DFT results

LDA predicts that LiGaSe2 in P4/nmm (Pccm order with 0% unlike pairs) has a computed band gap of 0.00 eV. In the lab, LiGaSe2 (Pna21) shows a band gap of 3.66 eV (at 80 K, from the optical absorption edge, on a single crystal).
rev-vdW-DF2 gives MoTi2SSe5 in P3m1 a computed band gap of 0.00 eV.
LDA (VWN) predicts that Rb2GeBr2I2 in I4/mmm has a computed band gap of 1.23 eV.
DD-r²SCANH predicts that Zn2SiTe4 in I-42m has a computed band gap of 1.93 eV.